{"compound": "CrCo7 intermetallic", "space_group": "P-6m2, No. 187", "method": "DFT (LDA)", "remark": "doubtful", "lowest optical-branch frequency at the BZ center (negative for an imaginary mode) [cm⁻¹]": 129.3}
{"compound": "Zr2Si", "space_group": "P-62m", "method": "PET-MAD-S 1.6 (machine-learned potential)", "mean atomic volume [Å³/atom]": 19.9, "experiment": "Zr2Si (I4/mcm): volume = 19.39 Å³/atom (diffraction)"}
{"compound": "NaAgMnH6", "space_group": "F-43m", "method": "WC", "maximum local spin moment [Bohr magnetons]": 2.807, "MCA energy (positive for easy-axis anisotropy) [meV per atom]": 0.000, "magnetocrystalline anisotropy energy density (positive for an easy axis) [MJ/m³]": 0.000, "atomic orbital magnetic moment (most magnetic element) [Bohr magnetons]": 0.007}
{"compound": "rubidium copper magnesium sulfide RbCuMgS2", "space_group": "Cmme, No. 67", "method": "DFT-HSE06", "formation energy [eV atom⁻¹]": -1.15}
{"compound": "MgAlInSiO6", "space_group": "R3, No. 146", "method": "MVS", "directionally averaged hole effective mass (harmonic mean) [m0]": 2.058}
{"compound": "Si4Ge3Sn", "space_group": "Pmm2, No. 25", "system": "ε_biax = +4.5% in the (010) plane, all other strains zero", "method": "GFN1-xTB (tight binding)", "lowest optical-branch frequency at the BZ center (negative for an imaginary mode) [cm⁻¹]": 58.20}
{"compound": "Au3Cu2", "space_group": "R-3m", "method": "DFT-HSE06", "formation energy [eV atom⁻¹]": -0.03}
{"compound": "Ti2TaNbCo4Al4", "space_group": "Cm, No. 8", "system": "ε_biax = +3% in the (001) plane, all other strains zero", "method": "optB88-vdW", "DOS within ~0.4 eV of EF [states/eV per atom]": 0.817}
{"compound": "Ga4N2PAs", "space_group": "P3m1", "system": "P3m1 order with 40% unlike pairs", "method": "PBEsol+D3(BJ)", "DOS within ~0.4 eV of EF [states/eV per atom]": 0.084}
{"compound": "2H-CuAlO2", "system": "uniaxial strain ∥ [11-20]: +0.8%", "method": "vdW-DF-C09", "mean atomic volume [Å³/atom]": 10.0, "experiment": "unstrained CuAlO2 (P63/mmc): volume = 9.99 Å³/atom (diffraction)"}
{"compound": "Sn3Zn3Se5Te", "space_group": "P4mm, No. 99", "method": "DFT-r2SCAN", "mean atomic volume [Å³/atom]": 24.4}
{"compound": "C6H14Cl4CoP2", "space_group": "P21/c, No. 14", "method": "SevenNet-0+D3(BJ) (machine-learned potential)", "remark": "without LO-TO splitting", "maximum zone-center phonon frequency (no LO-TO splitting) [cm⁻¹]": 3088}